Calculated properties

| Formula | Symmetry | System | Functional | Remark | Bulk modulus [GPa] | measured |
|---|---|---|---|---|---|---|
| manganese aluminate spinel | - | - | r2SCAN+D3 | D3 may have made this false | 204 | bulk modulus 200 GPa (single crystal, Brillouin scattering) |
| matlockite-type barium fluorochloride | P4/nmm | - | r2SCANh | - | 47 | bulk modulus 45 GPa (powder, high-pressure X-ray diffraction) |
| hcp technetium | P6_3/mmc | - | PBE+D3 | - | 319 | bulk modulus 281 GPa |
| double hexagonal close-packed lanthanum | - | - | MS2 | - | 24 | bulk modulus 27.9 GPa (α, dhcp) |
| AlB2-type TiB2 | P6/mmm | on the r2SCAN structure | RPA | - | 252 | bulk modulus 250 GPa (single crystal, 300 K, rectangular parallelepiped resonance) |
| SrIn2As2 | P6_3/mmc | - | r2SCAN+rVV10 | - | 52 | - |
| ulexite (NaCaB5O6(OH)6·5H2O) | - | - | r2SCAN0 | - | 39 | - |
| Ti2SnC MAX phase | P63/mmc | - | rVV10 | - | 132 | bulk modulus 152 GPa (211 MAX phase, hexagonal, powder, 300 K, high-pressure synchrotron XRD in DAC) |